First-principles data

## TlCrF₃ in P3₁21
r²SCAN+U+rVV10 results
largest atomic moment: 3.10 μB
magnetisation: 0.62 T
lead of parallel spins over the best other order: 12.9 meV per magnetic atom

## CuMnO₂ in C2/m
r²SCAN+U results
largest atomic moment: 3.39 μB
magnetisation: 0.00 T
lead of parallel spins over the best other order: -26 meV per magnetic atom
expt.: ordered moment 3.03 μB (for Mn, roughly, at 4 K, by neutron diffraction, on a powder)

## La2MnGeO6 in Fm-3m
r²SCAN+U results
largest atomic moment: 4.07 μB
magnetisation: 0.00 T
lead of parallel spins over the best other order: -24 meV per magnetic atom

## SrCrO3 in P3121
r²SCAN+U results
largest atomic moment: 1.63 μB
magnetisation: 0.00 T
lead of parallel spins over the best other order: -34 meV per magnetic atom
expt.: SrCrO3 (tetragonal perovskite, P4/mmm): ordered moment 0.8 μB (for Cr, minority tetragonal phase)

## UNpB₄ in P6/mmm
r2SCAN results
remark: the magnetic order is undecided
largest atomic moment: 2.45 μB
magnetisation: 0.23 T
size of the spin polarisation at Fermi level: 17 %

## Mn₄B in I4/mcm
r2SCAN results
remark: the magnetic order is undecided
largest atomic moment: 3.71 μB
magnetisation: 0.10 T
size of the spin polarisation at Fermi level: 90 %

## MnAuAl in I4mm
r2SCAN results
largest atomic moment: 3.70 μB
magnetisation: 0.91 T
size of the spin polarisation at Fermi level: 34 %
lead of parallel spins over the best other order: 5 meV per magnetic atom

## LuScFe₃Co in P6₃mc
r2SCAN results
largest atomic moment: 2.64 μB
magnetisation: 0.90 T
size of the spin polarisation at Fermi level: 7 %
lead of parallel spins over the best other order: 122 meV per magnetic atom